Calculated properties

## (10-10) rhombohedral NiRu5 surface (R32, #155), 8.0 Å thin film
BEEF-vdW results
WF: 4.71 eV

## (001) monoclinic IrK2O4 surface (C2/m, #12), 11.6 Å thin film
PBEsol results
surface energy σ: 0.38 J/m^2

## HgSbTeI (Cm), (010) surface, 4.2 Å film
HSE06 results
conduction band minimum below the vacuum level: 3.23 eV

## CaCuSb (P63/mmc)
r2SCAN results
unit-cell parameter a: 4.432 Å
c-axis length: 8.239 Å
experimental value: a = 4.452, c = 8.133 Å (powder XRD)

## monoclinic SnSc7GeTe2 (Cm, #8)
r2SCAN results
electronic DOS in a window of about ±0.4 eV centered on the Fermi energy: 0.934 states/eV per atom
excess enthalpy over a mechanical mixture of Imm2 Sc7Ge2Te2 and Imm2 Sc7Sn2Te2: 2.823 meV/atom

## Sc2CuAuGa2 (Pmc21)
PET-MAD-S 1.6 (machine-learned potential) results
Hill shear modulus: 47.97 GPa
VRH Young's modulus: 123.2 GPa
highest Γ-point phonon frequency of the simulation cell: 251.2 cm^-1
excess enthalpy over a mechanical mixture of Pnma ScCuGa and Pnma ScAuGa: -0.223 meV/atom
Poisson's ratio (Voigt–Reuss–Hill average): 0.284
aggregate compressional wave velocity V_P: 4.510 km s⁻¹

## (001) cubic GaV4S8 surface, 4.8 Å thin film
PBEsol results
⟨d_NN⟩: 2.266 Å
height difference between the highest and lowest nuclei in the film: 2.791 Å
closest atom–atom distance: 2.240 Å

## tetragonal Ni3PtSr2Sb4 (P-4m2, #115), neutral Pt antisite on the Sb site (site 2 of 3), pure-element reservoirs, 30-atom supercell
BEEF-vdW results
remark: doubtful: it includes the strain energy of another functional's geometry
defect formation enthalpy ΔH_f: 0.11 eV